{"formula": "Bi2Mg2Sr", "sg": "P-3m1, No. 164", "xc": "PBEsol", "bulk modulus K [GPa]": 37}
{"formula": "Nb2Sb3Ta", "sg": "Imm2, No. 44", "xc": "SevenNet-l3i5+D3(BJ) (machine-learned potential)", "polycrystalline shear modulus in the Voigt-Reuss-Hill approximation [GPa]": 26.22, "E_Hill [GPa]": 73.56, "Hill-averaged Poisson ratio": 0.403, "longitudinal wave velocity of the polycrystalline aggregate [km/s]": 4.034, "shear sound speed (polycrystalline) [km/s]": 1.627, "Debye temperature from elastic constants [K]": 200.6}
{"formula": "alpha-lead(II) oxide", "sg": "P4/nmm, No. 129", "case": "+1.6% uniaxial strain along [100]", "xc": "r²SCAN+rVV10", "elastic strain energy [meV atom⁻¹]": 0.026, "axial stress under uniaxial loading (tensile positive) [GPa]": 0.029}
{"formula": "BeCu2SiS4", "sg": "I-42m", "case": "+2% biaxial strain in the (100) plane", "xc": "r²SCAN+D4", "softest optical mode frequency at q = 0 (negative if unstable) [cm⁻¹]": 108.5, "ε∞ (isotropic average)": 6.594, "direction-averaged n(0)": 2.568}
{"formula": "ordered Ge0.4Sn0.6", "sg": "Imma, No. 74", "xc": "PBEsol", "volume [Å3/atom]": 29.8}
{"formula": "AgBaCd2Zn", "sg": "Fmm2, No. 42", "xc": "HSE06", "mean density of states in a window of roughly ±0.4 eV centred on EF [states/eV per atom]": 0.549}
{"formula": "CsNaSn2Cl6", "sg": "R3", "xc": "r2SCAN", "direction-averaged hole mass mh (harmonic mean) [m₀]": 1.128}
{"formula": "LaLuV2O8", "sg": "I-4m2", "xc": "PET-MAD-S 1.6+D3(BJ) (machine-learned potential)", "volume [Å3/atom]": 13.8}
{"formula": "brookite titanium dioxide", "case": "+1.6% uniaxial strain along [001]", "xc": "PET-OMat-S+D3(BJ) (machine-learned potential)", "elastic strain energy [meV atom⁻¹]": 1.668, "axial stress under uniaxial loading (tensile positive) [GPa]": 3.162}
{"formula": "ordered In0.6Ga0.4As", "sg": "R3m, No. 160", "case": "on the lattice of In3Ga2P5", "xc": "HSE06", "calculated Eg (direct) [eV]": 0.906}
{"formula": "ordered Si0.5Ge0.25Sn0.25", "sg": "R3m, No. 160", "xc": "WC", "volume [Å3/atom]": 24.0}
{"formula": "AgSiZr2", "sg": "P4/mmm, No. 123", "case": "on the lattice of Zr2AgAl", "xc": "r2SCAN", "mean density of states in a window of roughly ±0.2 eV centred on EF [states/eV per atom]": 0.783, "average vF [10⁵ m/s]": 3.703, "direction-averaged Drude plasma frequency [eV]": 4.352, "ωp (basal plane) [eV]": 4.955, "direction-averaged ρλ [10⁻¹⁶ Ω m²]": 12.29, "ρλ figure of merit for basal-plane transport [10⁻¹⁶ Ω m²]": 9.427}
{"formula": "MgVI3Br", "sg": "C2/m", "xc": "vdW-DF-cx", "highest spin magnetic moment among all atomic sites [Bohr magnetons]": 2.619}
{"formula": "F6GeKLa", "sg": "P3, No. 143", "xc": "EV93", "direction-averaged hole mass mh (harmonic mean) [m₀]": 2.935}
{"formula": "ordered MgSn0.5Si0.5P2", "sg": "I-4, No. 82", "xc": "GLLB-SC", "remark": "doubtful", "effective mass of electrons [m₀]": 0.57}
{"formula": "PdRh", "sg": "P4/mmm, No. 123", "case": "on the lattice of RhNi", "xc": "r²SCAN+rVV10", "mean density of states in a window of roughly ±0.2 eV centred on EF [states/eV per atom]": 1.154, "average vF [10⁵ m/s]": 4.896}
{"formula": "BaYZn4", "sg": "C2/m, No. 12", "xc": "r2SCAN", "remark": "doubtful: two programs disagree under PBEsol", "b lattice parameter [Å]": 8.194, "unit-cell edge length c [Å]": 4.075}
{"formula": "Ag2Au2SnPbO4", "sg": "C2", "case": "-0.5% biaxial strain in the (001) plane", "xc": "r2SCAN", "softest optical mode frequency at q = 0 (negative if unstable) [cm⁻¹]": 25.29}
{"formula": "MgPb2SnTe4", "sg": "P2/m", "xc": "r2SCAN", "a [Å]": 7.758, "b lattice parameter [Å]": 4.491, "unit-cell edge length c [Å]": 7.817, "ρ [g/cm^3]": 6.898, "nearest-neighbor distance averaged over all atoms [Å]": 3.115, "conventional-cell β [°]": 109.3}
{"formula": "CoRuSi2Zr", "sg": "I-4m2, No. 119", "xc": "HSE06", "E_form [eV per atom]": -0.81}
{"formula": "10H-silicon carbide", "sg": "P3m1, No. 156", "case": "at 12 GPa", "xc": "r2SCAN", "relative change in volume ΔV/V0 [%]": -4.691}
{"formula": "CoPb2I6", "sg": "C2/m", "xc": "r²SCAN+rVV10", "total magnetic moment per atom [Bohr magnetons per atom]": 0.33}
{"formula": "Ba2O18PbV6", "sg": "C222, No. 21", "xc": "N12", "remark": "doubtful", "direction-averaged hole mass mh (harmonic mean) [m₀]": 3.988}
{"formula": "delafossite CoO2Pd", "sg": "R-3m, No. 166", "case": "at 7.5 GPa", "xc": "r2SCAN", "remark": "doubtful: two programs disagree under PBEsol", "unscreened plasma frequency along c [eV]": 0.243, "bulk resistivity × MFP, c direction [10⁻¹⁶ Ω m²]": 5895, "measured": "CoO2Pd (R-3m) at ambient pressure: plasma energy = 0.285 eV (single crystal, along c, 295 K, polarized reflectance)"}